DFT results

| formula | space group | system | method | remark | result | lab value |
|---|---|---|---|---|---|---|
| hexagonal NiRuAl6 | P-6m2, hexagonal | - | PET-OMat-S (machine-learned potential) | without LO-TO splitting | highest optical phonon frequency at Γ 397 1/cm | - |
| Ti3CoPd2Ge3 | Amm2 | +2% uniaxial strain along [001] | optB88-vdW | - | volume 15.3 Å³/atom | - |
| orthorhombic PdAuSn8 | C222, orthorhombic | - | PBE | doubtful: it includes the strain energy of another functional's geometry | E_f -0.14 eV atom⁻¹ | - |
| ZrSSe | - | two-dimensional (2D) nanosheet | r2SCAN | - | average electron effective mass 0.48 m₀ | - |
| Ni2MgGe | Fm-3m | - | PBEsol | - | volume 12.4 Å³/atom | - |
| anatase TiO2 | I4_1/amd, tetragonal | (001) plane strained biaxially by +1.2% | PET-OMAD-S (machine-learned potential) | - | strain-induced change in total energy 2.805 meV per atom; mean in-plane normal stress in the tension-positive convention 3.366 GPa | - |
| monoclinic NiWO4 | P2/c, monoclinic | +1.5% strain along the [001] axis, no transverse cell relaxation | PBEsol+U | - | average electron effective mass 1.17 m₀ | - |
| orthorhombic MnFeCo3Ni3 | Pmm2, orthorhombic | - | PBEsol | - | volume 10.5 Å³/atom | - |
| γ-InSe | - | uniaxial strain ε = +2% along [11-20] | PBE+D3 | doubtful: the gap is so narrow that the bands may be crossed or inverted | calculated direct gap Eg,dir 0.095 eV | unstrained InSe (rhombohedral, R3m): smallest direct gap = 1.35 eV |
| tetragonal BiScO3 | P4mm, tetragonal | fixed BiFeO3 cell | rev-vdW-DF2 | - | mean nearest-neighbour distance 2.041 Å; average nearest-neighbor distance at the 5-coordinate Sc site 1.999 Å | - |
| monoclinic ordered Ga0.8Al0.2As | Cm, monoclinic | uniaxial strain ε = -2% along [010] | PBE0@PBE | - | calculated energy band gap 1.78 eV | Ga0.8Al0.2As (alloy, F-43m): band gap = 1.7 eV (film, host layers of quantum well solar cell) |
| wurtzite ZnS | - | - | PBEsol | doubtful | average electron effective mass 0.17 m₀ | electron mass = 0.28 m_e (experimental value quoted from Madelung's 1992 compilation) |
| hexagonal ordered GaTe0.5Se0.5 | P-6m2, hexagonal | under 2 GPa | HSE06@PBE | - | calculated energy band gap 0.79 eV | GaTe0.5Se0.5 (alloy, monoclinic, C2/m): band gap = 1.8 eV (nanostructure, photoluminescence) |
| orthorhombic GeSi2O6 | C222, orthorhombic | under 4 GPa | PET-OMat-S+D3(BJ) (machine-learned potential) | - | volume 14.2 Å³/atom | - |
| LiFeS2 | P-3m1 | - | vdW-DF-cx | - | volume 14.2 Å³/atom | - |
| tetragonal LaPdRuSn2 | I-4m2, tetragonal | uniaxial strain ε = +1.6% along [001] | PBEsol | - | volume 21.9 Å³/atom | - |